We ran r2SCAN meta-GGA on Li3Mn2Cu2P3 (I4mm) and found that its theoretical band gap is 0.15 eV.
We ran HSE06 hybrid DFT on Rb2LiLuSb2 (P-4m2) and found that its theoretical band gap is 2.09 eV.
We ran r²SCAN+U on Pb2FeO2(PO4) (Cmcm) and found that its theoretical band gap is 0.66 eV.
We ran HSE06 hybrid DFT on cuprous tetrachloroaluminate (Pmn2₁) and found that its theoretical band gap is 4.62 eV. Measurements on CuAlCl4 (P-42c) find an optical gap of 4.39 eV (powder, diffuse reflectance).
When Sr₂Ag₉Ga₈ intermetallic (R3̄m) is calculated with r2SCAN meta-GGA, the theoretical band gap is 0.00 eV.
When KAuTe (Pmma) is calculated with r²SCAN+rVV10, the theoretical band gap is 0.91 eV.
We ran r2SCAN meta-GGA on caesium metaborate (R3̄c) and found that its theoretical band gap is 4.40 eV.
When the zinc beryllium palladium sulfide ZnBe₂Pd₂S₅ (I4̄m2) is calculated with r2SCAN meta-GGA, the theoretical band gap is 0.91 eV.
We ran an optimally tuned hybrid with spin-orbit coupling on the thallium strontium tantalum oxide TlSr₂TaO₆ (P2₁/c) and found that its theoretical band gap is 4.15 eV.
When the potassium lead selenide K₂Pb₂Se₃ (I2₁3) is calculated with HSE06 hybrid DFT, the theoretical band gap is 1.63 eV.
When La₄Sn₂BrCl₃ (P3̄m1) is calculated with r²SCAN+rVV10, the theoretical band gap is 0.51 eV.
When Tl3AlTe3 (P-1) is calculated with HSE06 hybrid DFT, the theoretical band gap is 1.55 eV.
We ran r²SCAN+rVV10 on Sr2PCl (R-3m) and found that its theoretical band gap is 1.68 eV.
When the barium palladium fluoride BaPdF₄ (Cmc2₁) is calculated with HSE06 hybrid DFT, the theoretical band gap is 3.86 eV.
When lithium aluminum ditelluride (Pna2₁) is calculated with HSE06 hybrid DFT, the theoretical band gap is 3.12 eV.
When RbBaBO₃ (C2/m) is calculated with DD-r²SCANH with spin-orbit coupling, the theoretical band gap is 6.60 eV.
We ran HSE06 hybrid DFT on bytízite (Cu₃SbSe₃) and found that its theoretical band gap is 1.28 eV. Experiment gives Cu3SbSe3 (Pnma) an optical gap of 0.95 eV (roughly, from a Tauc plot for an indirect gap, at room temperature, by optical absorption, on a powder).
When the manganese niobium oxide MnNbO₄ (I4₁md) is calculated with r²SCAN+U, the theoretical band gap is 1.41 eV.
When Ba₄TiPo₃O₁₂ (R3) is calculated with HSE06 hybrid DFT, the theoretical band gap is 2.59 eV.
When the holmium tungsten oxide Ho₆WO₁₂ (R3̄) is calculated with DFT (PBE) (remark: 4f levels left out), the theoretical band gap is 3.03 eV.
We ran HSE06 hybrid DFT on Sr₂Mn₂OSe₂F₂ (I4/mmm) and found that its theoretical band gap is 2.74 eV.
When the mercury gold fluoride HgAuF₄ (P1̄) is calculated with r2SCAN meta-GGA, the theoretical band gap is 1.54 eV.
When the iron chromium oxide Fe₃CrO₆ (Cc) is calculated with r²SCAN+U, the theoretical band gap is 2.07 eV.
We ran r2SCAN meta-GGA on Ca₂PtIn intermetallic (Fm3̄m) and found that its theoretical band gap is 0.00 eV.
When Ag₂S₄O₁₃ (C2) is calculated with HSE06 hybrid DFT, the theoretical band gap is 4.90 eV.
We ran HSE06 hybrid DFT on the yttrium zinc manganese nitride Y₂ZnMn₂N₄ (P3m1) and found that its theoretical band gap is 1.15 eV.
When Cs2LiLuF6 (P-3m1) is calculated with HSE06 hybrid DFT, the theoretical band gap is 8.40 eV.
We ran HSE06 hybrid DFT on Sr₂ZnO₂I₂ (P3̄m1) and found that its theoretical band gap is 1.57 eV.
When Ca₂MnPCl₃ (P3m1) is calculated with r²SCAN+rVV10, the theoretical band gap is 0.57 eV.
We ran r²SCANh on the rubidium sodium molybdenum oxide RbNaMoO₄ (Pna2₁) and found that its theoretical band gap is 5.94 eV.
We ran DFT (PBE) on the lithium barium antimonide LiBaSb (P6̄m2) and found that its theoretical band gap is 0.71 eV.
We ran r2SCAN meta-GGA on the lithium strontium hydride LiSr₂H₄ (I4/mmm) and found that its theoretical band gap is 0.00 eV.